crystal & symmetry & case & theory & remark & result & expt. \\
\hline
MgSnN$_{2}$ & P3m1 & - & LAK & - & electron effective mass 0.12 electron masses & - \\
(001)-oriented MoRuNi surface & C2/m & 6.0 Å film & r2SCAN & - & work function 4.91 eV & - \\
W$_{3}$Mo$_{2}$Si$_{10}$ & C2/m & Al$_{\mathrm{Si}}$ (site 3 of 5), 5% Al & PBEsol & doubtful & density of states within about 0.4 eV of the Fermi level 0.157 states/eV per atom & - \\
CrSi & P213 & (001) surface, 11.4 Å film & PBE & doubtful: it includes the strain energy of another functional's geometry & surface energy 2.34 J/m² & - \\
Ti3Sn & Cmcm & (001) surface, 9.4 Å film & PW91 & - & calculated band gap 0.00 eV & - \\
FeGe2TaO6 & Fm-3m & - & r2SCAN & - & largest spin moment on one atom 2.316 μB & - \\
CdTeMoO$_{6}$ & P$\bar{4}$2$_{1}$m & atomically thin sheet, 2 layers & rev-vdW-DF2 & - & ionization energy 8.20 eV & - \\
(010)-oriented cotunnite-type CaH$_{2}$ surface & - & 8.8 Å film & PBEsol & - & calculated band gap 3.02 eV & - \\
HfVS4 & C2/m & - & PBE & - & magnetic moment 0.17 μB per atom & - \\
Hf$_{4}$PtCd & C2/m & - & PET-OMat-S (machine-learned potential) & - & formation energy -0.38 eV per atom & - \\
Cd$_{2}$MgZnS$_{2}$Se$_{2}$ & Fmm2 & - & PET-OMat-S (machine-learned potential) & - & volume 25.6 Å³ per atom & - \\
(11$\bar{2}$0)-oriented CoNi$_{2}$Si$_{6}$ surface & P$\bar{3}$m1 & 3.8 Å film & PBEsol & - & work function 4.68 eV & - \\
(100)-oriented TiO$_{2}$-B surface & - & 11.6 Å film & rigid-ion Morse (force field) & doubtful: the cell's symmetry or starting geometry may have kept it from a lower structure & surface energy 1.05 J/m² & TiO2 (rutile, P42/mnm): mean surface energy = 2.2 J/m² (anhydrous surface) \\
PbSiC2 & P3m1 & - & HSE06@PBE & - & calculated smallest direct gap 0.992 eV & - \\
Li2SnN2 & P-3m1 & (10-11) surface, 7.6 Å film & PW91 & - & electron affinity 2.71 eV & - \\
Hg$_{2}$SeTe & R3m & Te$_{\mathrm{i}}^{×}$, 28-atom cell & PBEsol & - & largest shift of a host atom 1.392 Å & - \\
trigonal Te & P3221 & Bi substituting for Te, under +1% of biaxial strain in the (0001) plane, 1 in 27 & PBE+D3(BJ) & - & lattice constant a 4.353 Å & - \\
orthorhombic TiNiSi & - & - & PBEsol & - & volume 12.8 Å³ per atom & volume = 13.19 Å³/atom (diffraction) \\
MgCdZnO3 & Cm & (010) surface, 10.0 Å film & PBEsol & - & ionization energy 5.71 eV & - \\
Pt$_{2}$SSe$_{3}$ & Pm & - & PBE+D3(BJ) & - & density of states within about 0.4 eV of the Fermi level 0.227 states/eV per atom & - \\
LiHS & Pmc2$_{1}$ & - & r2SCAN & doubtful & lattice constant a 6.088 Å & a = 6.149, b = 3.938, c = 7.834 Å (diffraction, on the paper's own axes) \\
(010)-oriented Si$_{2}$GeSn surface & Cm & 10.3 Å film & PBEsol & - & mean distance to the nearest neighbour 2.527 Å; distance between the film's outermost nuclei 8.474 Å; shortest distance between two atoms 2.403 Å & - \\
NaCl & - & - & PBEsol & - & lattice constant a 5.589 Å & a = 5.64 Å (298 K) \\
(001)-oriented FeSi-type RuGe surface & - & 9.7 Å film & r2SCAN & doubtful: it includes the strain energy of another functional's geometry & surface energy 1.76 J/m² & - \\
CdInAlO4 & R3m & - & PBEsol & - & hole mass (harmonic mean over directions) 2.438 m_e; shear modulus (Hill average) 38.11 GPa; Young's modulus (Hill average) 106.3 GPa; elastic constant C11 223.0 GPa; elastic constant C12 125.3 GPa & - \\
Sn2GeSi & P3m1 & neutral Sn vacancy (next to 1 Ge and 3 Sn), 36-atom cell, from the pure elements & MACE-MPA-0 (machine-learned potential) & - & formation energy 0.28 eV & - \\
TiMoS2Se2 & P3m1 & P substituting for Se (next to 3 Ti), 1 in 8 & r2SCAN+rVV10 & doubtful: it includes the strain energy of another functional's geometry & substitution energy 1.94 eV & - \\
(100)-oriented Ag$_{2}$HgSiTe$_{4}$ surface & I$\bar{4}$2m & 9.4 Å film & HSEsol & - & electron affinity 4.82 eV & - \\
Ga4PAs3 & P3m1 & - & HSE06@PBE & - & calculated widest gap near the Fermi level 1.176 eV; calculated gap between filled and empty levels 1.176 eV & Ga4PAs3 (alloy, F-43m): band gap = 1.72 eV (film, photoluminescence) \\
chalcopyrite CaGeN$_{2}$ & - & - & HSE06@PBE & - & calculated band gap 4.06 eV & - \\
Mg$_{3}$CdMn$_{2}$O$_{6}$ & Cm & - & PET-OMat-S (machine-learned potential) & - & shear modulus (Hill average) 33.42 GPa; Young's modulus (Hill average) 90.52 GPa; highest zone-centre vibration of the computed cell 577.6 cm⁻¹ & - \\
TaNbVN$_{3}$ & P3m1 & Nb$_{\mathrm{V}}^{×}$, 24-atom cell, from the pure elements & PET-OMat-S (machine-learned potential) & - & formation energy 0.00 eV & - \\